formula  symmetry  method  computed minimum direct band gap [eV]  expt.
ScVO4  Cmcm, No. 63  HSE06  4.64  ScVO4 (I41/amd): optical gap 3.49 eV (77 K, lowest band of the luminescence excitation spectrum)
Ba3GeO  Im-3  r2SCAN+rVV10  0.14  Ba3GeO (Pnma): optical gap 0.58 eV (at an unstated temperature, by diffuse reflectance, on a polycrystal)